DFT results

hexagonal RuSiV (space group P-62m) | PET-OMat-S (machine-learned potential) | formation energy -0.5 eV per atom
trigonal CrMoN4W2 (space group P3m1) | r2SCAN+rVV10 | density of states within about 0.4 eV of the Fermi level 0.503 states/eV per atom
GaScO3 (space group R3c), on the lattice of GaAlO3 | DFT-PBEsol (remark: doubtful) | hole mass (harmonic mean over directions) 1.964 m_e
cubic Cd3Te4Zn (space group P-43m) | DFT (r2SCAN) | bulk modulus 43 GPa
Pb3SnZr2O9 (space group Cmmm), at 12 GPa | DFT (r2SCAN) (remark: doubtful) | electron effective mass 0.30 electron masses
tetragonal Mg2SSe (space group P-4m2) | PET-OMAD-S+D3(BJ) (machine-learned potential) | formation energy -1.3 eV per atom
trigonal Co8MoNi (space group P3m1) | PET-OMat-S (machine-learned potential) | formation energy 0.1 eV per atom
Pb2HfTiO6 (space group Amm2) | AM05 (remark: doubtful) | volume 13 Å³ per atom
Ba2CoMoO6 (space group Fm-3m), at 10 GPa | vdW-DF2 | volume 13 Å³ per atom; vs lab value: Ba2CoMoO6 (Fm-3m) at ambient pressure: volume 13.22 Å³/atom (diffraction)
orthorhombic Ag2AuCuIn12 (space group Pmm2), (100) in-plane biaxial strain of +0.8% | DFT (r2SCAN) (remark: doubtful) | energy relative to the unstrained cell 0.528 meV/atom
Sb2SeTe2, 2D sheet | DFT-PBEsol | lowest optical phonon at the zone centre (negative if imaginary) 46.28 cm⁻¹
rhombohedral BiNaSe2 (space group R-3m) | DFT (r2SCAN) | shear modulus (Hill average) 23.76 GPa | Young's modulus (Hill average) 59.08 GPa | elastic constant C11 80.89 GPa | elastic constant C12 22.91 GPa | elastic constant C13 22.62 GPa
Ti3MoN2 (space group Imm2), +3% uniaxial strain along [001] | DFT (r2SCAN) | longest distance from N to its first shell of neighbours 2.091 Å | mean transverse strain -0.598 %
rhombohedral Bi2SbScTe6 (space group R3m), (0001) plane strained biaxially by +2.4%, remaining dimensions unchanged | PBE+D3(BJ) | mean distance to the nearest neighbour 3.038 Å | shortest distance from Sb to its first shell of neighbours 3.015 Å | longest distance from Sb to its first shell of neighbours 3.207 Å
YGaAl2N4 (space group C2/m) | DFT-PBEsol | static dielectric constant 65
monoclinic Ge3S4Sn (space group Pm) | HSE06@PBE | calculated band gap 1.5 eV; vs lab value: Ge0.75Sn0.25S (Pnma): band gap 1.4 eV (nanostructure, diffuse reflectance)
tetragonal CaO6SrTi2 (space group I-42m), sheared by +1.5% between the [100] and [001] axes | DFT-PBEsol | energy relative to the unstrained cell -0.388 meV/atom | shear stress 1.292 GPa
monoclinic LaO8Ta2Y (space group P2) | vdW-DF-cx | electron effective mass 1.76 electron masses
HfZr2VN4 (space group Pmm2), no spin | DFT (LDA) | calculated band gap 0.0 eV
half-Heusler MnNiSb | DFT (r2SCAN) | volume 17 Å³ per atom; vs lab value: volume 17.16 Å³/atom (diffraction)
tetragonal N5Sc4Y (space group I4/mmm) | DFT-PBE | density of states within about 0.2 eV of the Fermi level 0.023 states/eV per atom
PtPdAu2 (space group P2/m), -1.5% uniaxial strain along [100] | EAM (force field) | energy relative to the unstrained cell 1.076 meV/atom | uniaxial stress, positive in tension -1.472 GPa
tetragonal CuGaSi (space group P4/nmm), (001) in-plane biaxial strain of -1.5% | DFT (LDA) (remark: doubtful) | energy relative to the unstrained cell 2.063 meV/atom
monoclinic Ca2Cr3MnO9 (space group P21/m) | PBE+U | lattice constant a 8.986 Å | lattice constant b 2.995 Å | lattice constant c 12.45 Å | β of the conventional cell 106.0 °